When Ta (space group Im-3m) (+4.5% biaxial strain in the (110) plane) is calculated with DFT (r2SCAN), the density is 16.02 g/cm³, the mean distance to the nearest neighbour is 2.813 Å, the shortest distance from Ta to its first shell of neighbours is 2.813 Å, the longest distance from Ta to its first shell of neighbours is 2.994 Å and the strain normal to the (110) plane is -5.141 %. Experiment gives unstrained Ta (cubic, Im-3m) a density of 16.6 g/cm³.
When W3CP2 (space group R32) is calculated with DFT-PBEsol, the energy of formation is -0.22 eV/atom.
We ran DFT-PBE on B4Fe3Mn (space group Pm, monoclinic) (-1% (001) biaxial strain) and found that its net moment is 0.68 μB/atom.
When Ge3O12Pb3W (space group R3, rhombohedral) is calculated with PET-OMat-S (machine-learned potential) (remark: without LO-TO splitting), the top optical phonon is 828 cm-1.
We ran DFT-PBEsol on B2 RhZr and found that its density of states within about 0.2 eV of the Fermi level is 0.934 states/eV per atom and its mean Fermi velocity is 5.584 10⁵ m/s.
When AuCuSn2 (space group Pmma, orthorhombic) is calculated with LAK, the density of states within about 0.2 eV of the Fermi level is 0.322 states/eV per atom.
We ran DFT-PBEsol on AgCu3O2 (space group Cmce) (-1% uniaxial strain along [100]) and found that its energy relative to the unstrained cell is 0.166 meV/atom and its uniaxial stress, positive in tension is -0.341 GPa.
We ran DFT-PBE on fluorite-type CoSi2 (space group Fm-3m, cubic) (ε_[111] = +3%, uniaxial) and found that its lattice constant a is 5.383 Å, its density is 4.908 g/cm³, its mean distance to the nearest neighbour is 2.324 Å, its shortest distance from Co to its first shell of neighbours is 2.324 Å, its longest distance from Co to its first shell of neighbours is 2.352 Å and its mean transverse strain is -0.894 %. When unstrained CoSi2 (CaF2 type (C1), Fm-3m) is measured, a = 5.367 Å (X-ray diffraction). When unstrained CoSi2 (cubic, Fm-3m) is measured, the density is 4.954 g/cm³.
We ran DFT-PBEsol on cubic GaP (+1% (110) biaxial strain) (remark: without LO-TO splitting) and found that its top optical phonon is 353 cm-1. Experimentally, unstrained GaP (zinc blende, F-43m) has a highest zone-centre phonon of 367 cm⁻¹ (Raman spectroscopy).
We ran DFT-PBE on CdMn3Te4 (space group P-3m1, trigonal) (at 3 GPa) and found that its largest spin moment on one atom is 3.901 μB.
When C4V3W (space group P-3m1, trigonal) (lattice fixed to that of WV3N4) is calculated with DFT-PBEsol, the density of states within about 0.2 eV of the Fermi level is 0.826 states/eV per atom.
We ran DFT-PBEsol on KLaO6Ti2 (space group I-42m, tetragonal) and found that its energy of formation is -3.14 eV/atom.